Formula  Space group  System  Theory  Bulk modulus [GPa]  lab value
LaAlO3  Imma  on the lattice of LaVO3  PBEsol  148  unstrained LaAlO3 (rhombohedral perovskite, R-3c): bulk modulus 177 GPa (XRD)
AuLa3O6  P2/m  -  r2SCAN  123  -
CuNiPd4Sn2  Pmmm  -  PBEsol  173  -
WCo4  I4/m  -  PET-OMat-S (machine-learned potential)  213  -
Mg6Ir2Ag  P-3m1  -  MACE-MPA-0 (machine-learned potential)  84  -
NbPt4Se8Te2  P3m1  -  r²SCAN+D3(BJ)  42  -
Br4CuIn  I-4  -  PET-MAD-S 1.6 (machine-learned potential)  10  -
Nb8Rh  Fmmm  -  MACE-MPA-0 (machine-learned potential)  198  -
CaO4Y2  Fd-3m  -  MACE-MPA-0+D3(BJ) (machine-learned potential)  112  -
Cu5NiRu2  P3m1  -  PET-OMat-S (machine-learned potential)  175  -
Hg2MgSTe2  I-4m2  -  optPBE-vdW  37  -
CoRu2Sb  Fm-3m  -  r2SCAN  227  -